Calculated properties

PbSrHfTiO6 (space group No. 216) was studied in MACE-MPA-0 (machine-learned potential), where its volume per atom equals 13.3 Å³/atom.
Cs3CuO (space group P63/mmc) (+1% uniaxial strain along [1-100]) was studied in PBE+D3(BJ), where its volume per atom equals 37.5 Å³/atom.
Within r2SCAN meta-GGA, HgPbO3 (space group No. 155) is found to have a volume per atom of 14.6 Å³/atom.
CdZnSSe (space group No. 156) (uniaxially strained by -1.2% along [0001]) was studied in Stillinger-Weber (force field), where its volume per atom equals 23.7 Å³/atom.
WAs (space group No. 109) was studied in r2SCAN meta-GGA, where its volume per atom equals 16.3 Å³/atom.
Within PBE+U, rutile NiF2 (space group P42/mnm) (-1.2% biaxial strain in the (001) plane) is found to have a volume per atom of 11.2 Å³/atom. Experimentally, unstrained NiF2 (P42/mnm) has a volume of 11.11 Å³/atom (diffraction).
MgCd5S6 (space group No. 156) was studied in revPBE, where its volume per atom equals 26.6 Å³/atom.
Zr5C2N3 (space group R-3m) (-3% biaxial strain in the (0001) plane) was studied in PET-OMAD-S (machine-learned potential), where its volume per atom equals 11.7 Å³/atom.
Within PET-MAD-S 1.6 (machine-learned potential), ZnAl7 (space group No. 166) is found to have a volume per atom of 15.7 Å³/atom.
Within r2SCAN meta-GGA, Bi5SbAs6 (space group No. 8) is found to have a volume per atom of 29.3 Å³/atom.
Within PET-OMat-S (machine-learned potential), Hf2TiSiO8 (space group No. 35) ((100) biaxial strain, ε = -2%) is found to have a volume per atom of 10.6 Å³/atom.
Within DFT (PBE), RuCoNiGe6 (space group No. 5) is found to have a volume per atom of 16.2 Å³/atom.